Simulation summary

r2SCAN+rVV10 gives SnNbS2Se2 (space group #156) a density of states within about 0.2 eV of the Fermi level of 0.519 states/eV per atom.

DFT-PBE gives HfTaSi4 (space group #38) a density of states within about 0.2 eV of the Fermi level of 0.439 states/eV per atom.

DFT-r2SCAN gives Co2NiAg (space group #216) (external pressure of 10 GPa) a density of states within about 0.2 eV of the Fermi level of 0.755 states/eV per atom, a mean Fermi velocity of 3.472 10⁵ m/s, a spin polarisation near the Fermi level of -62.27 % and a largest spin moment on one atom of 2.118 μB.

rev-vdW-DF2 predicts that W2Ta3 (space group Fmmm) has a density of states within about 0.2 eV of the Fermi level of 0.852 states/eV per atom.

DFT-r2SCAN predicts that PdHgPb4 (space group #97) (uniaxial strain ∥ [001]: +2%, transverse dimensions constant) has a density of states within about 0.2 eV of the Fermi level of 0.399 states/eV per atom, an energy relative to the unstrained cell of 2.499 meV/atom and a uniaxial stress, positive in tension of 1.546 GPa.

PBEsol+SOC gives Ag (space group Im-3m) a density of states within about 0.2 eV of the Fermi level of 0.283 states/eV per atom, a mean Fermi velocity of 13.62 10⁵ m/s, an elastic constant C11 of 109.3 GPa, an elastic constant C12 of 118.6 GPa and an elastic constant C44 of 71.80 GPa.

DFT (LDA) predicts that WCo (space group #187) (lattice fixed to that of WRu) has a density of states within about 0.2 eV of the Fermi level of 1.116 states/eV per atom, a mean Fermi velocity of 3.359 10⁵ m/s, a spin polarisation near the Fermi level of -8.66 % and a largest spin moment on one atom of 0.569 μB.

DFT (LDA) predicts that TiMoCo6 (space group #187) (-1.2% (0001) biaxial strain) has a density of states within about 0.2 eV of the Fermi level of 0.970 states/eV per atom.

DFT-PBE gives orthorhombic NiGe (space group #62) (external pressure of 3 GPa) a density of states within about 0.2 eV of the Fermi level of 0.285 states/eV per atom.

DFT-PBE gives TiCo2Al (space group #123) (-3% uniaxial deformation along [001]) a density of states within about 0.2 eV of the Fermi level of 0.534 states/eV per atom, a mean Fermi velocity of 2.976 10⁵ m/s, a spin polarisation near the Fermi level of 23.08 % and a largest spin moment on one atom of 0.501 μB. Experimentally, unstrained TiCo2Al (Fm-3m) has an ordered moment of 0.35 μB (for Co).

DFT-PBEsol predicts that HfTiB2 (space group P21/m) has a density of states within about 0.2 eV of the Fermi level of 0.513 states/eV per atom.

DFT-PBE gives AgInSn (space group Amm2) (remark: doubtful) a density of states within about 0.2 eV of the Fermi level of 0.354 states/eV per atom.

DFT-PBEsol predicts that RhCo3 (space group #166) (remark: doubtful) has a density of states within about 0.2 eV of the Fermi level of 1.302 states/eV per atom and a spin polarisation near the Fermi level of -39.30 %.

WC gives CoPt2Si6 (space group #71) (external pressure of 2.5 GPa) a density of states within about 0.2 eV of the Fermi level of 0.169 states/eV per atom.

PBEsol+SOC gives LaPd2 (space group #191) (+2% biaxial strain parallel to (0001), zero out-of-plane strain) a density of states within about 0.2 eV of the Fermi level of 0.607 states/eV per atom and a mean Fermi velocity of 4.146 10⁵ m/s.

DFT-PBEsol predicts that PdCuIr4 (space group P4/mmm) has a density of states within about 0.2 eV of the Fermi level of 1.418 states/eV per atom.